R-Nb2O5(100) slab (#12), 12.9 Å film by HSE06@PBE -> ionization potential 7.06 eV; vs lab value: Nb2O5 (phase not stated): ionisation energy = 7.79 eV
antifluorite Li2Se(111) slab (#225), 10.3 Å film by PBEsol+D3 -> surface energy per unit area 0.59 J/m²
Mg3ZnS4 (P-1) by GGA-PBEsol (remark: doubtful: it relaxed to a cell whose proportions differ from the given one's by over 8%) -> atomic volume 17.0 Å3/atom
B1 KF(110) slab, 16.9 Å film by GGA-PBEsol -> E_vac − E_CBM 0.82 eV
SiO2 (#5), N_O center (site 5 of 5), 12.5% N by r²SCAN -> unit-cell edge length a 6.877 Å, b-axis length 7.594 Å, c-axis lattice parameter 6.922 Å, average distance from the impurity site to the 2 nearest atoms 1.682 Å, per-atom volume change ΔV/V_0 3.218 %
TaMo2ReS8 (#25), Br_S center (next to 1 Mo and 2 Ta), 1 in 16 by rev-vdW-DF2 -> average DOS within approximately ±0.4 eV of the Fermi level 0.313 states/eV per atom
akimotoite (MgSiO3) (#148) by GGA-PBE -> atomic volume 9.0 Å3/atom; vs lab value: volume = 8.75 Å³/atom (diffraction)
InAl2P2As(11-20) slab (#156), 6.0 Å film by DFT-LDA -> E_vac − E_CBM 5.25 eV
FeSb2 (Pnnm), (001) surface, 7.8 Å film by r²SCAN (remark: doubtful) -> WF 4.38 eV
Mg2HgSeTe2 (#119), neutral V_Mg center, under +2.4% of biaxial strain in the (001) plane (on the ordered crystal's own axes), 30-atom cell by GGA-PBEsol -> calculated maximum gap around the Fermi energy 0.765 eV, calculated energy gap between occupied and unoccupied states 0.000 eV
Al4PSb2As (#25) by PET-OMAD-S (machine-learned potential) -> bulk modulus B 61 GPa
1T-TiSe2 (P-3m1), As substituting for Se, 1 in 18 by DFT-LDA (remark: doubtful: it includes the strain energy of another functional's geometry) -> substitution energy E_sub 1.42 eV
PtCuAl3 (#156), under +2% of biaxial strain in the (0001) plane by GGA-PBE -> average DOS within approximately ±0.4 eV of the Fermi level 0.244 states/eV per atom
wurtzite CdTe(10-10) slab, 4.0 Å film by r²SCAN -> mean nearest-neighbour distance 2.771 Å, slab thickness between the outermost nuclei 2.053 Å, minimum interatomic distance 2.771 Å
NbWMo2 (Cmm2), (010) surface, 6.8 Å film by r²SCAN -> surface energy per unit area 3.09 J/m²
pyrite-type SiAs2 (Pa-3), Te substituting for As, 1 in 16 by PET-OMAD-S (machine-learned potential) -> substitution energy E_sub 0.48 eV
CdHgS2(11-20) slab (#160), 4.2 Å film by PBE0@PBE -> E_vac − E_CBM 3.61 eV
HfWO5 (#6), Cl_O center (site 5 of 5), 1 in 20 by r²SCAN -> average DOS within approximately ±0.4 eV of the Fermi level 0.064 states/eV per atom
ZrN (#194), neutral B_i center, 36-atom cell by DFT-LDA -> average DOS within approximately ±0.4 eV of the Fermi level 0.261 states/eV per atom
t-Se by PBE+D3(BJ) -> unit-cell edge length a 4.059 Å, c-axis lattice parameter 5.136 Å; vs lab value: a = 4.36, c = 4.95 Å (gray (hexagonal))
TiNbO4 (#65) by vdW-DF-cx -> average DOS within approximately ±0.2 eV of the Fermi level 0.559 states/eV per atom
Ta2O5 (Pmmn), (010) surface, 13.1 Å film by PET-OMat-S (machine-learned potential) -> surface energy per unit area 0.63 J/m²
Eu3Zn6As5P (#157) by MACE-MPA-0 (machine-learned potential) -> formation energy -0.70 eV per atom
B2NP(11-20) slab (#160), 4.4 Å film by revPBE (remark: doubtful: it includes the strain energy of another functional's geometry) -> surface energy per unit area 0.82 J/m²
CoNiCu(11-20) slab (#156), 5.0 Å film by GGA-PBE -> average DOS within approximately ±0.2 eV of the Fermi level 1.175 states/eV per atom, spin polarisation near the Fermi level -71.66 %, maximum atom-resolved spin moment 1.882 μ_B
ScZrGa2Ge2 (#38) by PET-OMAD-S (machine-learned potential) -> formation energy -0.64 eV per atom
As2Se3 (#12) by HSE06@PBE -> calculated energy band gap 0.95 eV; vs lab value: As2Se3 (amorphous): optical gap = 1.76 eV (300 K, liquid quenched)
monoclinic Ag2CO3(001) slab, 9.8 Å film by GGA-PBEsol -> E_vac − E_CBM 5.00 eV
Mo3CrN4 (P-3m1), neutral Cr vacancy, 32-atom cell, from the pure elements by r²SCAN (remark: doubtful: it includes the strain energy of another functional's geometry) -> ΔE_f -1.90 eV
ZrGa3 (#139) by vdW-DF-cx -> average DOS within approximately ±0.2 eV of the Fermi level 0.281 states/eV per atom, average v_F 7.280 10⁵ m/s
ZrTiAs2 (#187), Sn_As center (next to 6 Zr), 1 in 16 by WC (remark: doubtful: it includes the strain energy of another functional's geometry) -> substitution energy E_sub 1.82 eV
GaAlSb2(11-20) slab (#156), 6.5 Å film by HSE06@PBE -> calculated lowest direct bandgap 1.420 eV